DFT results

With DFT-PBEsol, we obtain for Sn$_{2}$NiCu$_{5}$ (space group Pm, no. 6) (uniaxial strain ε = +0.8% along [001]) an average volume per atom of 13.6 Å3/atom.
Calculations on CdHg$_{2}$Te$_{3}$ (space group C2, no. 5) (biaxial ε$_{∥}$ = +1.2%, (001) plane) with DFT (LDA) yield an E$_{strained}$ − E$_{unstrained}$ of 1.227 meV/atom and an average of the two in-plane principal stresses (tension taken as positive) of 0.558 GPa.
Calculations on ordered CdS$_{0.5}$Se$_{0.5}$ (space group P$\bar{4}$m2, no. 115) with Stillinger-Weber (force field) (remark: without LO-TO splitting) yield a highest-frequency Γ mode without LO–TO splitting of 368 cm^-1.
With rigid-ion Morse (force field), we obtain for MgZnO2 (space group P3m1) (-4.5% biaxial strain in the (0001) plane, other dimensions held) an E$_{strained}$ − E$_{unstrained}$ of 53.54 meV/atom and an average of the two in-plane principal stresses (tension taken as positive) of -17.84 GPa.
With BLYP, we obtain for Ag$_{3}$AsO$_{3}$ (space group R3c, no. 161) a calculated lowest direct bandgap of 2.282 eV.
Calculations on In6PNAs4 (space group Pmm2) (-2.4% biaxial strain in the (001) plane) with DFT-PBEsol yield an average volume per atom of 24.7 Å3/atom.
With HSE06@PBE, we obtain for AuBr (space group P42/ncm) a calculated band-gap energy of 2.41 eV.
With DFT-PBE, we obtain for Ba2SrZr3O9 (space group P-3m1) an average electron effective mass of 0.50 mₑ.
With rev-vdW-DF2, we obtain for GaBN$_{2}$ (space group P$\bar{6}$2m, no. 189) a calculated band-gap energy of 2.33 eV.
Calculations on FeCd$_{2}$AgTe$_{4}$ (space group Cm, no. 8) (biaxial ε$_{∥}$ = +2%, (001) plane) with SevenNet-l3i5 (machine-learned potential) yield an average volume per atom of 34.2 Å3/atom.
Calculations on sodium chloride with DFT-PBEsol yield a calculated band-gap energy of 5.02 eV. Measurements on it find a band gap of 8.9 eV.
Calculations on titanium nitride with DFT-r2SCAN yield an average volume per atom of 9.5 Å3/atom. In the lab, it shows a volume of 9.49 Å³/atom (diffraction).
Calculations on Sn$_{2}$Ir (space group Fm$\bar{3}$m, no. 225) (at 3 GPa) with PET-OMat-S (machine-learned potential) yield a softest optical mode frequency at q = 0 (negative if unstable) of 144.1 cm^-1.
With DFT (LDA), we obtain for TeMoO$_{6}$ (space group P4mm, no. 99) (remark: doubtful: the gap is so narrow that the bands may be inverted) an average electron effective mass of 0.35 mₑ.
Calculations on cubic perovskite SrNbO3 (space group Pm-3m) (at 5 GPa) with DFT-PBE yield a calculated band-gap energy of 0.00 eV.
Calculations on VTi$_{3}$O$_{8}$ (space group C2/m, no. 12) (ε$_{biax}$ = +1.5% in the (100) plane, all other strains zero) with DFT-PBEsol yield a calculated band-gap energy of 0.00 eV.